trigonal CaMn2As2 (P-3m1), (0001) biaxial strain, ε = +1%; DFT-PBEsol; maximum spin magnetic moment on a single atom 3.542 Bohr magnetons
tetragonal La4NiMn2O10 (I4/mmm); PBE+U; maximum spin magnetic moment on a single atom 3.980 Bohr magnetons
cubic potassium hexafluorocobaltate(III) (Fm-3m), (001) biaxial strain, ε = +3%; DFT-PBE; maximum spin magnetic moment on a single atom 3.209 Bohr magnetons
RbFeGeO4 (Pnma); DFT-r2SCAN; maximum spin magnetic moment on a single atom 4.030 Bohr magnetons
rhombohedral BiSbCr2O6 (R3); DFT-HSE06; maximum spin magnetic moment on a single atom 2.912 Bohr magnetons
rutile FeF2 (P42/mnm), on the lattice of MnF2; DFT-r2SCAN; maximum spin magnetic moment on a single atom 3.440 Bohr magnetons; vs lab value: unstrained FeF2 (P42/mnm): ordered moment = 4.05 μB (for Fe, at a low temperature)
orthorhombic copper cobalt tin sulfide (Fmm2), [001] axis strained uniaxially by +1%; mBJ; maximum spin magnetic moment on a single atom 2.386 Bohr magnetons
rhombohedral NiClBr (R3m); DFT (LDA); maximum spin magnetic moment on a single atom 1.376 Bohr magnetons